First-principles data

Task: estimate the r2SCAN0 result for pyrite FeS2 (space group Pa-3) (on the r2SCAN structure).
Answer: theoretical direct band gap 3.26 eV

Q: What does revPBE give for orthorhombic SrPbO₃?
A: The theoretical direct band gap is 0.79 eV.
In experiments on it, the band gap is 1.76 eV (optical).

Q: What does HSE06+D3 give for cubic CaTiO₃?
A: The theoretical direct band gap is 3.97 eV.
When CaTiO3 (orthorhombic perovskite, Pnma) is measured, the smallest direct gap is 3.5 eV (Gamma-Gamma, approximate).

Task: estimate the TASK result for wolframite InTaO4 (space group P2/c) (on the r2SCAN structure).
Answer: theoretical direct band gap 5.18 eV

Q: What does LAK give for CuNb₃O₈ (space group P2₁/c) (structure from r2SCAN relaxation)?
A: The theoretical direct band gap is 0.90 eV.
Experimentally, it has a smallest direct gap of 1.45 eV (powder, optical absorption edge).

Q: What does G0W0 from HSE06 give for Cd₄P₂I₃ (space group Pbca) (at the r2SCAN+rVV10 geometry)?
A: The theoretical direct band gap is 2.67 eV.

Q: What does HSEsol give for CsYCdSe3 (space group Cmcm)?
A: The theoretical direct band gap is 3.07 eV.
Measurements on it find an optical gap of 2.54 eV (for light along the 11.1 Å axis, at an unstated temperature, by optical absorption, on a single crystal).

Task: estimate the DD-RSH-CAM with spin-orbit coupling result for Bi₃O₄Cl (space group C2/c) (structure from r2SCAN relaxation).
Answer: theoretical direct band gap 4.10 eV

Q: What does G0W0 from HSE06 give for α-CsCl (at the r2SCAN+rVV10 geometry)?
A: The theoretical direct band gap is 8.58 eV.
Experiment gives it a band gap of 8.2 eV.

Q: What does B3LYP give for vysotskite (PdS)?
A: The theoretical direct band gap is 1.35 eV.
In the lab, it shows a band gap of 1.6 eV.

Q: What does LC-ωPBE give for Hg3AsS4Cl (space group P63mc) (on the r2SCAN structure)?
A: The theoretical direct band gap is 7.58 eV.

Task: estimate the DFT-HSE06 result for BaFe2Se3 (space group Pnma).
Answer: theoretical direct band gap 2.00 eV
Measurements on it find a band gap of 0.25 eV (single crystal, 300 K, optical conductivity onset from reflectivity).

Task: estimate the PBE0 result for franklinite (ZnFe₂O₄) (based on the r²SCAN + U crystal structure).
Answer: theoretical direct band gap 3.63 eV
When it is measured, the smallest direct gap is 2.33 eV (spinel, ceramic, optical, partially inverted spinel, diffuse reflectance).

Q: What does DFT (LDA) give for KAg₂SbS₃ (space group P1̄)?
A: The theoretical direct band gap is 1.42 eV.

Q: What does r2SCANh give for EuCdGeS₄ (space group Ama2) (structure from r2SCAN relaxation)?
A: The theoretical direct band gap is 1.37 eV.
Measurements on it find a band gap of 2.5 eV.

Q: What does QSGW with the vertex give for γ-Ge3N4 (space group Fd-3m) (on the r2SCAN structure)?
A: The theoretical direct band gap is 4.15 eV.

Q: What does PBE0 give for Cs₄Ge(P₂Se₆)₂ (space group Pca2₁) (at the r2SCAN+rVV10 geometry) (remark: it relaxed far from the starting structure)?
A: The theoretical direct band gap is 2.82 eV.

Task: estimate the SCAN result for zircon-type LuPO₄ (space group I4₁/amd).
Answer: theoretical direct band gap 6.77 eV
As measured, LuPO4 (I41/amd) has a band gap of 8.27 eV (approximate value).

Q: What does G0W0 from r2SCAN give for pyrite-type NiS2 (space group Pa-3) (on the r2SCAN structure)?
A: The theoretical direct band gap is 1.16 eV.

Task: estimate the DFT (LDA) result for rock-salt NaBr (space group Fm3̄m).
Answer: theoretical direct band gap 4.08 eV
Measurements on it find a band gap of 7.1 eV.

Q: What does r2SCAN0 give for CdSb (space group Pbca) (at the r2SCAN+rVV10 geometry)?
A: The theoretical direct band gap is 1.55 eV.

Task: estimate the r2SCAN0 result for Fe2SiO4 (space group Pnma).
Answer: theoretical direct band gap 4.37 eV

Task: estimate the HSE06 with spin-orbit coupling result for KSb₅S₈ (space group Pc) (at the r2SCAN+rVV10 geometry).
Answer: theoretical direct band gap 2.13 eV
Experiment gives KSb5S8 (Pc) an optical gap of 1.82 eV (crystalline).

Q: What does G0W0 from HSE06 give for α-NaSbS₂ (structure from r2SCAN relaxation)?
A: The theoretical direct band gap is 2.14 eV.
Measurements on NaSbS2 (alloy, Fm-3m) find a smallest direct gap of 2.0 eV (film, optical absorption).